Simulation summary

gamma-Ag2WO4 (Fd-3m) by optB86b-vdW -> computed smallest direct band-gap energy E_g,dir 1.59 eV; vs experiment: band gap = 3.21 eV (powder, diffuse reflectance)
B2 rhodium aluminide (Pm-3m) by r2SCAN-L -> mean atomic volume 13.3 Å³ per atom
NaBrO3 (P213) by r2SCANh -> computed electronic band gap 6.19 eV; vs experiment: optical gap = 4.85 eV (single crystal, fundamental absorption, indirect transitions, optical absorption)
Cu1 Ga3 K2 Se6 (C2/c), at the r2SCAN+rVV10 geometry by r2SCAN+rVV10 with independent particles and HSE06's gap, where absorption reaches 1 per μm -> computed E_g^opt 2.47 eV
Ba1 Cu1 Ho2 O5 (Pnma) by HSE06 hybrid DFT (remark: 4f moments left out) -> spin magnetic moment of Cu 0.71 μ_B
Al2 Fe3 Si4 (Cmcm) by DFT (PBE) -> lattice parameter a 3.655 Å, unit-cell edge length b 12.217 Å, lattice parameter c 10.076 Å; vs experiment: a = 3.669, b = 12.385, c = 10.147 Å (293 K, diffraction, on the paper's own axes)
manganese tetraboride (P21/c) by RPBE -> spin magnetic moment of Mn 0.00 μ_B
tetragonal zinc difluoride by revPBE+D3 -> elastic modulus C33 175 GPa, elastic modulus C44 32.8 GPa, elastic modulus C66 77.1 GPa; vs experiment: C33 = 192.2 GPa, C44 = 39.5 GPa, C66 = 80.7 GPa
KTiO(AsO4) (Pna21) by PBE+D3 -> mean atomic volume 14.7 Å³ per atom; vs experiment: volume = 14.43 Å³/atom (293 K, diffraction)
wurtzite-derived Zn2PN3 by OFR2 -> formation enthalpy -0.48 eV per atom
orthorhombic NGO by r2SCANh -> mean atomic volume 11.5 Å³ per atom; vs experiment: volume = 11.44 Å³/atom (diffraction)
BaTiSi3O9 (P-6c2) by HSE06 hybrid DFT -> computed smallest direct band-gap energy E_g,dir 5.10 eV